First-principles data

formula; space group; system; functional; remark; result; experimental value
SiS2; #154; at a pressure of 4.5 GPa; DFT (r2SCAN); -; static relative permittivity 8.6; -
K2TaNb5O16; #1; -; DFT (PBEsol); doubtful: the cell isn't fully relaxed; "hole effective mass m_h* harmonically averaged over directions 2.035 m_0; isotropic shear modulus μ (Hill approximation) 47.25 GPa; Hill-averaged Young's modulus 120.8 GPa; Poisson's ratio (Voigt–Reuss–Hill average) 0.278; v_L (polycrystal) 5.441 km/s"; -
KLi2SbSe2S2; #42; -; DFT (PBEsol); -; formation energy -0.83 eV atom⁻¹; -
Fe3Se4; #227; at a pressure of 5 GPa; PBEsol+SOC; doubtful: the run may have ended in a false, metastable or unconverged electronic or spin state; net magnetization 0.17 μB/atom; Fe3Se4 (C2/m) at ambient pressure: saturation moment per atom = 0.1286 μB (powder, experimental value quoted from Lambert-Andron 1969)
Pd5Sn7; #107; uniaxially strained by -3% along [100]; hybrid DFT (HSE06); -; calculated band gap 0.00 eV; -
SrMgCu2Zn2; P-3m1; -; PET-OMAD-S (machine-learned potential); -; "C44 21.48 GPa; Poisson's ratio (Voigt–Reuss–Hill average) 0.281; v_L (polycrystal) 4.092 km/s; polycrystalline transverse sound velocity 2.259 km/s; θ_D from the mean sound velocity 281.3 K"; -
Ru2CuAl; P4/mmm; -; DFT (PBEsol); -; volume 12.8 A^3/atom; -
HfTiAg4Al2; #187; keeping the HfTiPd4Al2 lattice; DFT (PBEsol); -; DOS near E_F (about ±0.2 eV) 0.506 states/eV per atom; -
Zr2S; #194; -; hybrid DFT (HSE06); -; DOS near E_F (about ±0.2 eV) 0.315 states/eV per atom; -
NaGaO2; #166; +3% biaxial (0001) strain at constant perpendicular cell length; DFT (PBEsol); -; "wavenumber of the lowest-lying optical phonon at the Brillouin zone centre (negative if imaginary) 151.9 cm-1; mean clamped-ion dielectric constant 3.714; zero-frequency electronic refractive index (directional average) 1.927; birefringence (n_e − n_o) -0.226"; -
Ga2SbP; #115; -; hybrid DFT (HSE06); doubtful: it includes the strain energy of another functional's geometry; formation energy referenced to the F-43m phases of GaP and GaSb 80.49 meV per atom; -
Ti4AsSiN2; #187; -; DFT (PBEsol); -; bulk resistivity at room temperature 24.1 μΩ cm; -
Sc4AsTe3; #65; -; DFT (PBEsol); -; formation energy -1.26 eV atom⁻¹; -
Co2Pt2Al; #12; -; DFT (PBEsol); -; net magnetization 0.65 μB/atom; -
Li2YAlSeS3; #6; keeping the Li2YScSeS3 lattice; G0W0+BSE; -; index of refraction at 589 nm (excitons included) 2.629; -
BaVN3; #63; at a pressure of 16 GPa; hybrid DFT (HSE06); -; volume 13.6 A^3/atom; -
Al2NP; #156; -; MACE-MPA-0 (machine-learned potential); -; "isotropic shear modulus μ (Hill approximation) 47.85 GPa; Hill-averaged Young's modulus 126.2 GPa; C11 165.7 GPa; C12 79.80 GPa; C13 84.83 GPa; C33 228.1 GPa"; -
ReNiB2; #38; -; DFT (r2SCAN); -; wavenumber of the lowest-lying optical phonon at the Brillouin zone centre (negative if imaginary) 129.7 cm-1; -
FeCo2PdN; P4/mmm; -; hybrid DFT (HSE06); -; wavenumber of the lowest-lying optical phonon at the Brillouin zone centre (negative if imaginary) 153.7 cm-1; -
Mg2BN2Cl; C2/c; on the lattice of Mg2BN2Br; hybrid DFT (HSE06); -; calculated minimum direct band gap 5.016 eV; -
ScBrI2; #12; -; DFT (LDA); -; wavenumber of the lowest-lying optical phonon at the Brillouin zone centre (negative if imaginary) 41.92 cm-1; -
Ba2SrPd6Sn3; #12; -; DFT (r2SCAN); -; "v_L (polycrystal) 3.526 km/s; polycrystalline transverse sound velocity 1.801 km/s; θ_D from the mean sound velocity 204.5 K"; -
B2PSb; #160; at a pressure of 8 GPa; DFT (PBEsol); -; "wavenumber of the lowest-lying optical phonon at the Brillouin zone centre (negative if imaginary) 140.7 cm-1; average κ_L at 300 K 208.3 W/(m·K); κ_lat ⊥ c at 300 K 229.1 W/(m·K); c-axis phonon thermal conductivity κ_ph at T = 300 K 166.7 W/(m·K); isotropic average of the lattice thermal conductivity tensor at 300 K in the absence of isotopic disorder 265.2 W/(m·K)"; -
half-Heusler TiPtGe; #216; uniaxially strained by +1% along [001]; DSH; -; calculated minimum direct band gap 2.425 eV; -